First-principles data

In experiments on Cr2F5 (C2/c), a = 7.773, b = 7.54, c = 7.44 Å (single crystal, 295 K, single-crystal diffraction, on the paper's own axes). With DFT-PBE, we obtain for chromium(II,III) fluoride (C2/c, No. 15) a cell parameter a of 8.120 Å, a b-axis length of 7.516 Å, a lattice constant c of 7.211 Å, a mass density of 3.517 g/cc, a mean nearest-neighbour distance of 1.937 Å and a ∠(a, c) of the conventional cell of 121.4 deg.
Calculations on ScInAl4N6 (Cm) (+0.75% biaxial strain in the (010) plane) with DFT-PBEsol yield a cell parameter a of 5.674 Å, a b-axis length of 9.734 Å, a lattice constant c of 5.151 Å, a mass density of 4.106 g/cc, a mean nearest-neighbour distance of 1.939 Å and a minimum first-shell coordination distance d_min of N of 1.896 Å.
With RPBE, we obtain for Ni₂HfMnO₆ (R3, No. 146) (remark: not the ground state) a net magnetization of 0.70 μ_B/atom.
With mBJ, we obtain for Pb₃Ti₂SnO₉ (Pm, No. 6) (ε_[010] = +1.6%, uniaxial) a calculated band-gap energy of 2.81 eV.
Calculations on CdPbSe₂ (P4mm, No. 99) with rVV10 yield an average DOS within approximately ±0.2 eV of the Fermi level of 0.181 states/eV per atom and an avg. Fermi velocity vF of 5.246 10⁵ m/s.
Calculations on Ge₃Hf₃N₈ (P6̄, No. 174) (-3% isotropic strain within the (0001) plane) with HSE06@PBE yield a calculated band-gap energy of 2.67 eV.
Calculations on MgZnO₂ (R3̄m, No. 166) (uniaxial [112̄0] strain of +3%, laterally clamped) with DFT (r2SCAN) yield a frequency of the lowest Γ-point optical mode (negative values denote imaginary frequencies) of 103.0 cm-1, a mean high-frequency relative permittivity of 3.813 and an orientationally averaged refractive index in the long-wavelength limit of 1.953.
Calculations on BaZnSbF (P4/nmm, No. 129) (at the lattice parameters of BaZnAsF) with HSE03 yield a calculated band-gap energy of 0.19 eV.
As measured, unstrained Ti2N (P42/mnm) has a volume of 12.37 Å³/atom (diffraction). Calculations on ε-dititanium nitride (P4₂/mnm, No. 136) (+1% isotropic strain within the (001) plane) with GFN1-xTB (tight binding) yield a cell volume per atom of 12.5 Å³ per atom.
With r2SCAN+rVV10, we obtain for GeSn₅N₈ (Pm, No. 6) (+3% isotropic strain within the (001) plane) (remark: doubtful: it includes the strain energy of another functional's geometry) a strain energy of 24.77 meV atom⁻¹.
With PET-OMAD-S+D3(BJ) (machine-learned potential), we obtain for Cd₂ZnSe₃ (Imm2, No. 44) a cell volume per atom of 25.2 Å³ per atom.
Experimentally, AuCu (P4/mmm) has a volume of 14.39 Å³/atom (diffraction). Calculations on AuCu (P6₃/mmc, No. 194) with MACE-MPA-0 (machine-learned potential) yield a cell volume per atom of 17.9 Å³ per atom.
Calculations on ditungsten pentoxide (Cmmm, No. 65) (+1% isotropic strain within the (001) plane) with DFT (LDA) yield an average DOS within approximately ±0.2 eV of the Fermi level of 0.267 states/eV per atom.
Calculations on HfNb₅C₃N₃ (Cm, No. 8) with WC yield an average DOS within approximately ±0.4 eV of the Fermi level of 0.357 states/eV per atom.
With DFT (LDA), we obtain for cadmium(II) chloride (R3̄m, No. 166) (+3% isotropic strain within the (0001) plane) a strain energy of 8.972 meV atom⁻¹ and an avg. in-plane stress (+ = tension) of 2.054 GPa.
With DFT (LDA), we obtain for PtPd₃SiGe₃ (Pm, No. 6) an average DOS within approximately ±0.2 eV of the Fermi level of 0.267 states/eV per atom.